First-principles data

At the PBE+D3 level, v_{O}[0] (next to 3 Ga) in rhombohedral InGaZnO4 in R3m (28-site supercell, all Δμ = 0 relative to the elemental phases) (remark: doubtful: it includes the strain energy of another functional's geometry) shows a formation energy of 4.06 eV.
According to PBEsol, v_{Cl}[0] in cubic Cs2SnCl6 in Fm-3m (36-site supercell, all Δμ = 0 relative to the elemental phases) (remark: doubtful: it includes the strain energy of another functional's geometry) has a formation energy of 2.28 eV.
According to LAK, hexagonal Fe3N in P6_322 has a density of states within about 0.4 eV of the Fermi level of 0.655 states/eV per atom, a spin polarisation near the Fermi level of -25.75 % and a largest spin moment on one atom of 2.600 μB. In experiments on it, the ordered moment is 2 μB (powder, for Fe, SQUID magnetometry).
According to PBEsol, v_{Ge}[0] (site 4 of 5) in monoclinic ordered Ge0.3125Si0.6875 in Pm (32-atom host supercell) has a mean outward shift of the defect site's first shell of neighbours of -0.218 Å and a largest shift of a host atom of 0.462 Å.
At the LDA level, monoclinic ordered Ga0.75Al0.25N in Pm shows a theoretical widest gap near the Fermi level of 2.546 eV and a theoretical gap between filled and empty levels of 2.546 eV. When Ga0.75Al0.25N (alloy, P63mc) is measured, the band gap is 3.95 eV (film, 106 nm, 300 K, spectroscopic ellipsometry).
At the PBE level, Sn substituting for Sc in ScTlS2 in P63/mmc (25% Sn) shows a lattice constant a of 3.819 Å, a lattice constant c of 15.13 Å, a mean distance from the doped site to its 6 nearest neighbours of 2.710 Å and a change in volume per atom of 1.951 %.
According to PBEsol, rock-salt TaC in Fm-3m has a formation energy of -0.67 eV per atom. Measurements on it find a formation enthalpy of -144.1 kJ/mol, or -0.7467 eV/atom (298 K).
According to LDA, a (001)-oriented surface of Ruddlesden-Popper Ba2SnO4 (13.2 Å thick layer) has an electron affinity of 1.40 eV.
At the PBEsol level, orthorhombic Fe4Pt5Ni7 in Cmm2 shows a density of states within about 0.4 eV of the Fermi level of 0.930 states/eV per atom, a spin polarisation near the Fermi level of -47.27 % and a largest spin moment on one atom of 3.047 μB.
At the rVV10 level, Cl_{Se} (site 4 of 4) in monoclinic SnPbGe2Se4 in Pm (+2.25% biaxial strain in the (001) plane (indexed on the ordered cell), 12.5% Cl doping) shows a lattice constant a of 4.625 Å, a lattice constant b of 4.242 Å, a lattice constant c of 11.34 Å, a mean distance from the doped site to its 3 nearest neighbours of 2.857 Å and a change in volume per atom of -1.405 %.
At the PET-MAD-S 1.6 (machine-learned potential) level, monoclinic ZrSe2 in P2_1/c shows a formation energy of -1.48 eV per atom.
According to LDA, N_{S} in trigonal Mg2Zn2SSe3 in P3m1 (1/4 substitution) (remark: doubtful: it includes the strain energy of another functional's geometry) has a substitution energy of 2.57 eV.
At the PBEsol+D3(BJ) level, a (110)-oriented surface of orthorhombic tridymite (SiO2) in C222_1 (4.4 Å thick layer) (remark: doubtful: it includes the strain energy of another functional's geometry) shows a surface energy of 0.67 J/m². Measurements on SiO2 (amorphous) find a mean surface energy of 0.259 J/m² (296 K, surface in air, HF solution calorimetry).
According to PBEsol, ScInN2 in C2/m (remark: doubtful) has a hole mass (harmonic mean over directions) of 0.633 m_e.
According to HSE06@PBE, a (100)-oriented surface of tetragonal YZnAsO in P4/nmm (7.9 Å thick layer) has a theoretical smallest direct gap of 1.608 eV. When bulk YZnAsO (P4/nmm) is measured, the band gap is 1.9 eV (optical).
According to PBE, a neutral S interstitial in MnS in I-4m2 (32-atom cell) has a largest shift of a host atom of 0.457 Å.
According to PBEsol, a neutral B vacancy (next to 3 N) in InAlBN3 in Cm (36-atom cell) has a mean outward shift of the defect site's first shell of neighbours of 0.289 Å and a largest shift of a host atom of 0.606 Å.
At the SevenNet-0 (machine-learned potential) level, v_{Cs}[0] in cubic Cs2PtCl6 in Fm-3m (36-site supercell, all Δμ = 0 relative to the elemental phases) shows a formation energy of 4.26 eV.
According to PBE+D3(BJ), B substituting for C in LiC6 in P6/mmm (8.33% B) has a density of states within about 0.4 eV of the Fermi level of 0.110 states/eV per atom.
At the PET-MAD-S 1.6 (machine-learned potential) level, rhombohedral Ti2N in R-3m (remark: without LO-TO splitting) shows a highest zone-center phonon of 614 cm⁻¹.
According to PBEsol, Ge_{Sb} (next to 2 Ga and 2 In) in orthorhombic InGa2AlSb4 in Pmm2 (1/16 substitution) has a lattice constant a of 4.378 Å, a lattice constant b of 8.749 Å, a lattice constant c of 6.217 Å, a mean distance from the doped site to its 4 nearest neighbours of 2.529 Å and a change in volume per atom of -1.429 %.
At the r2SCAN level, a (11-20)-oriented surface of rhombohedral ordered InAs0.4Sb0.6 in R3m (4.5 Å thick layer) shows an electron affinity of 3.65 eV.
At the PBE level, a (100)-oriented surface of tetragonal SrAg2AlSb in I4mm (4.4 Å thick layer) (remark: doubtful: it includes the strain energy of another functional's geometry) shows a surface energy of 0.81 J/m².
At the PBE level, a (110)-oriented surface of β-LiAl (20.2 Å thick layer) shows a work function of 4.03 eV.
At the rev-vdW-DF2 level, a (001)-oriented surface of rock-salt ScN (9.0 Å thick layer) (remark: doubtful: it includes the strain energy of another functional's geometry) shows a surface energy of 1.50 J/m².
According to HSE03, rock-salt MgS in Fm-3m has a theoretical widest gap near the Fermi level of 3.576 eV and a theoretical gap between filled and empty levels of 3.576 eV.
At the HSE06@PBE level, a sheet of Mo2S3Se in P21/m (1 layer) (remark: doubtful) shows an electron affinity of 3.38 eV.
According to PBEsol, a (11-20)-oriented surface of trigonal InGaAlAs3 in P3m1 (8.2 Å thick layer) has an electron affinity of 4.07 eV.
At the PBE level, Mg_{Cu} in chalcopyrite CuGaSe2 in I-42d (-1.6% biaxial strain in the (001) plane, 1/8 doping) (remark: doubtful: it includes the strain energy of another functional's geometry) shows a substitution energy of -0.58 eV.
At the PBE level, the (111) surface of L12 TiZn3 in Pm-3m (4.5 Å film) shows a work function of 4.35 eV.
At the HSE06 level, a (10-10)-oriented surface of hexagonal Na2ThF6 in P-62m (20.7 Å thick layer) shows a theoretical band gap of 8.56 eV.
According to PBE+D3(BJ), a sheet of Zr2SnPtS8 in C2/m (1 layer) has a mean distance to the nearest neighbour of 2.473 Å, a height between the outermost atoms of 3.014 Å, a lattice constant a of 7.226 Å and a lattice constant b of 12.38 Å.